crystal & symmetry & case & method & remark & result & measured \\
\hline
monoclinic PbHfO$_{3}$ & P2$_{1}$/m & - & r2SCAN & - & unit-cell parameter a 5.372 Å; lattice parameter b 3.441 Å; length of lattice vector c 8.309 Å; density ρ 9.589 g cm⁻³; mean NN distance 2.147 Å; lattice angle β of the conventional cell 102.0 deg & - \\
CaAgP & P63/mmc & - & PET-OMAD-S (machine-learned potential) & without LO-TO splitting & highest optical phonon frequency at Γ 276 cm⁻¹ & - \\
Ni2RhAl & P4/mmm & on the lattice of Pt2RhAl & HISS & - & calculated E$_{g}$ 0.00 eV & - \\
Zr3MoCN3 & Amm2 & - & PBEsol & without LO-TO splitting & highest optical phonon frequency at Γ 659 cm⁻¹ & - \\
orthorhombic ordered Al$_{0.75}$Ga$_{0.25}$P$_{0.75}$As$_{0.25}$ & Pmm2 & - & HSE06 & - & calculated minimum vertical band gap 2.207 eV & - \\
In2GaAsSb2 & P-4m2 & at 4 GPa & HISS & - & calculated minimum vertical band gap 0.903 eV & - \\
tetragonal CdGa$_{3}$ & P4/mmm & - & HSE06 & - & calculated E$_{g}$ 0.00 eV & - \\
orthorhombic TiGeSi & Imm2 & - & BEEF-vdW & - & formation energy from the elements -0.26 eV per atom & - \\
trigonal SrAlZn$_{2}$Si$_{2}$ & P$\bar{3}$m1 & - & optB86b-vdW & - & V/N 19.1 A^3/atom & - \\
cubic ReO$_{3}$ & - & +0.5% strain applied along the [111] axis & PBEsol & - & resistivity–mean free path product in the basal plane 13.12 10⁻¹⁶ Ω m²; ρλ product along [001] 12.84 10⁻¹⁶ Ω m²; total energy per atom referenced to zero strain 0.202 meV/atom; uniaxial stress (+ tensile, − compressive) 0.971 GPa & - \\
InAsSSe3 & P1 & - & r2SCAN & - & effective mass of electrons 0.73 m₀ & - \\
HgMoO4 & C2/c & +1.6% uniaxial strain along [100] & WC & - & total energy per atom referenced to zero strain 1.399 meV/atom; uniaxial stress (+ tensile, − compressive) 2.168 GPa & - \\
ZnSiO3 & R3c & - & MACE-MPA-0+D3(BJ) (machine-learned potential) & - & V/N 8.6 A^3/atom & ZnSiO3 (C2/c): volume 11.05 Å³/atom (diffraction) \\
RbAg3Te2 & P-3m1 & +1.6% biaxial strain in the (0001) plane, other dimensions held & LDA & doubtful: it relaxed to a cell whose proportions differ from the given one's by over 8% & total energy per atom referenced to zero strain 3.188 meV/atom; average in-plane stress (σ$_{xx}$ + σ$_{yy}$)/2 (tensile > 0) 0.959 GPa & - \\
TiAl3-type TaPt$_{3}$ & - & - & PBEsol & - & bulk modulus K 295 GPa & - \\
hexagonal TaPtCu & P$\bar{6}$m2 & - & LDA & - & average DOS within approximately ±0.2 eV of the Fermi level 0.567 states/eV per atom; average band velocity magnitude at E$_{F}$ 5.590 10⁵ m/s & - \\
Na2CuAs & Cmcm & - & r2SCANh & - & calculated minimum vertical band gap 1.493 eV & - \\
MgCdZnO3 & P3m1 & -1.5% uniaxial strain along [1-100] & r2SCAN-L & - & total energy per atom referenced to zero strain 1.047 meV/atom; uniaxial stress (+ tensile, − compressive) -1.327 GPa & - \\
Ba2CaO3 & C2/c & - & PBEsol & without LO-TO splitting & highest optical phonon frequency at Γ 552 cm⁻¹ & - \\
orthorhombic TiRu$_{2}$PtAl$_{2}$ & Cmmm & - & PET-OMAD-S (machine-learned potential) & - & bulk modulus K 204 GPa & - \\
orthorhombic ordered Ba$_{0.5}$Sr$_{0.5}$PtGaSn$_{2}$ & Amm2 & - & rSCAN & - & average DOS within approximately ±0.4 eV of the Fermi level 0.336 states/eV per atom & - \\
rhombohedral Ga$_{4}$PBiSb$_{2}$ & R3m & - & TASK & - & average DOS within approximately ±0.2 eV of the Fermi level 0.037 states/eV per atom & - \\
monoclinic Hf$_{2}$TiS$_{6}$ & C2/m & - & r2SCAN+D3(BJ) & - & formation energy from the elements -1.78 eV per atom & - \\
SnZrSi2O7 & C2 & - & HSE06 & - & calculated E$_{g}$ 4.23 eV & - \\